When rock-salt CdS (Fm-3m) (+4.5% uniaxial strain along [001]) is calculated with HSE, the mean atomic volume is 20.7 A^3/atom. When unstrained CdS (F-43m) is measured, the volume is 24.81 Å³/atom (diffraction).

When Ca3PbF8 (Pm-3m) (-0.8% biaxial strain in the (001) plane) is calculated with GGA-PBEsol, the mean atomic volume is 14.1 A^3/atom.

We ran GFN1-xTB (tight binding) on GeSi₂ (P3m1) (under uniaxial strain of +1.2% in the [0001] direction) and found that its mean atomic volume is 22.9 A^3/atom.

When Ti2TaMo3 (Cmmm) is calculated with EAM (force field), the mean atomic volume is 16.5 A^3/atom.

We ran LDA on NaBiF₆ (sodium hexafluorobismuthate) (R3̄) and found that its mean atomic volume is 14.0 A^3/atom. Experiment gives it a volume of 16.36 Å³/atom (diffraction).

When ordered Ge₀.₂₅Si₀.₇₅ (P3m1) (+2.4% (0001) biaxial strain) is calculated with Tersoff (force field), the mean atomic volume is 21.4 A^3/atom.

We ran HISS+SOC on TiTa₂Mn (P4/mmm) and found that its mean atomic volume is 15.9 A^3/atom.

We ran SevenNet-l3i5 (machine-learned potential) on Ti₃Ir₂NiAl₃ (P6̄2m) and found that its mean atomic volume is 14.6 A^3/atom.

We ran GGA-PBEsol on ordered Cs₀.₂₅K₀.₂₅Rb₀.₅MgP (I4mm) (+2% (100) biaxial strain) and found that its mean atomic volume is 27.3 A^3/atom.

We ran HSE on BaSrCrTaO₆ (F4̄3m) (pressurized to 2 GPa) (remark: not the ground state) and found that its mean atomic volume is 12.5 A^3/atom.

We ran GGA-PBEsol on Pt₂InSn (P4/mmm) and found that its mean atomic volume is 17.9 A^3/atom.

We ran r²SCAN on Au₂Cu₂SnBi (I4mm) and found that its mean atomic volume is 19.2 A^3/atom.

We ran GGA-PBEsol on orthorhombic tridymite (silica) (C222₁) (pressurized to 4.5 GPa) and found that its mean atomic volume is 12.8 A^3/atom. Measurements on SiO2 (C2221) at ambient pressure find a volume of 15.08 Å³/atom (diffraction).

When Ti₄Co₇Ni (P2/m) is calculated with GGA-PBEsol, the mean atomic volume is 11.8 A^3/atom.

When Sr₅ZnO₆ (C2/m) is calculated with MACE-MPA-0 (machine-learned potential), the mean atomic volume is 16.5 A^3/atom.

When ordered Ga₀.₅Al₀.₅P₀.₅Sb₀.₅ (P4̄m2) (pressurized to 6 GPa) is calculated with PET-MAD-S 1.6+D3(BJ) (machine-learned potential), the mean atomic volume is 22.3 A^3/atom.

We ran MACE-MPA-0 (machine-learned potential) on CuGaW₂O₈ (C2/c) and found that its mean atomic volume is 11.4 A^3/atom.

We ran MACE-MPA-0+D3(BJ) (machine-learned potential) on MgOBr (C2/m) and found that its mean atomic volume is 17.0 A^3/atom.

When F (I4/m) is calculated with PBEsol+D3(BJ), the mean atomic volume is 14.2 A^3/atom.

We ran GGA-PBEsol on In₇PAs₆ (R3m) (pressurized to 4 GPa) and found that its mean atomic volume is 26.1 A^3/atom.

When SrNiGeZn₂ (Cmcm) is calculated with LDA, the mean atomic volume is 17.5 A^3/atom.

We ran vdW-DF3-opt2 on K₂CdTiO₄ (I4̄) and found that its mean atomic volume is 17.2 A^3/atom.

We ran r²SCAN on AlGaSSe₂ (Cc) and found that its mean atomic volume is 27.5 A^3/atom.

When Cu2ZnSiS4 (Pmn21) (at 2.5 GPa) is calculated with GGA-PBEsol, the mean atomic volume is 17.1 A^3/atom. Experiment gives Cu2ZnSiS4 (Pmn21) at ambient pressure a volume of 18.26 Å³/atom (296 K, diffraction).